{"formula": "rhombohedral aluminum carbide", "case": "ε_biax = -1.5% in the (0001) plane", "xc": "CHGNet 0.3.0 (machine-learned potential)", "energy relative to the unstrained cell [meV/atom]": 5.103, "mean in-plane stress, positive in tension [GPa]": -4.331}
{"formula": "TaTi3Si4", "sg": "Pm", "xc": "DFT (PBEsol)", "density [g/cm³]": 6.212, "mean distance to the nearest neighbour [Å]": 2.471, "lattice constant a [Å]": 4.977, "lattice constant b [Å]": 3.644, "lattice constant c [Å]": 6.439, "β of the conventional cell [°]": 90.05}
{"formula": "NaCl-type silver fluoride", "xc": "revPBE", "volume [Å³ per atom]": 16.9, "measured": "volume 14.89 Å³/atom (diffraction)"}
{"formula": "TiSi (titanium monosilicide)", "sg": "Cmmm", "case": "+3.38% [010]/[001] shear strain", "xc": "DFT-LDA", "density of states within about 0.2 eV of the Fermi level [states/eV per atom]": 0.524, "mean Fermi velocity [10⁵ m/s]": 4.508, "energy relative to the unstrained cell [meV/atom]": 0.148, "shear stress [GPa]": 0.268}
{"formula": "ordered Hf0.5Zr0.5N", "sg": "P-6m2", "case": "+1.2% [0001] uniaxial strain", "xc": "r2SCAN meta-GGA", "remark": "doubtful", "mean Fermi velocity [10⁵ m/s]": 5.770}
{"formula": "CuGeSb2Te5", "sg": "P3m1", "xc": "vdW-DF-C09", "density of states within about 0.2 eV of the Fermi level [states/eV per atom]": 0.458}
{"formula": "Cs2AuInBr6", "sg": "P4/mmm", "xc": "DFT (PBE)", "density of states within about 0.2 eV of the Fermi level [states/eV per atom]": 0.094}
{"formula": "ordered Hf0.25Ti0.75N", "sg": "Cmmm", "case": "ε_biax = +2% in the (100) plane", "xc": "r2SCAN meta-GGA", "lattice constant a [Å]": 6.027, "lattice constant b [Å]": 8.813, "lattice constant c [Å]": 3.124, "density [g/cm³]": 7.569, "mean distance to the nearest neighbour [Å]": 2.165, "shortest distance from Ti to its first shell of neighbours [Å]": 2.149}
{"formula": "Pt3Ge3BC", "sg": "Amm2", "xc": "MACE-MPA-0 (machine-learned potential)", "lowest optical phonon at the zone centre (negative if imaginary) [cm⁻¹]": -96.69}
{"formula": "MgMnTi2O6", "sg": "R3", "xc": "r2SCAN meta-GGA", "calculated gap between filled and empty bands at the mesh's k-points, which can be wider than the band gap (0 if under 0.1 eV) [eV]": 2.07}
{"formula": "Ba2TiSnO6", "sg": "P4/mmm", "case": "+1% biaxial strain in the (001) plane", "xc": "PET-OMat-S (machine-learned potential)", "volume [Å³ per atom]": 14.1}
{"formula": "MgSc2O4", "sg": "I4/mmm", "xc": "r2SCAN meta-GGA", "formation energy [eV per atom]": -3.18}
{"formula": "CrVS4", "sg": "P-6m2", "xc": "r2SCAN meta-GGA", "net magnetic moment [μB per atom]": 0.16}
{"formula": "Janus SnSSe", "sg": "P3m1", "case": "at 2 GPa", "xc": "PBE+D3(BJ)", "lowest optical phonon at the zone centre (negative if imaginary) [cm⁻¹]": 150.9}
{"formula": "HgZnS2", "sg": "P3m1", "xc": "DFT (PBE)", "hole mass (harmonic mean over directions) [m_e]": 0.212}
{"formula": "MgSnSeTe", "sg": "P-6m2", "case": "at 0.5 GPa", "xc": "DFT-LDA", "density of states within about 0.2 eV of the Fermi level [states/eV per atom]": 0.532}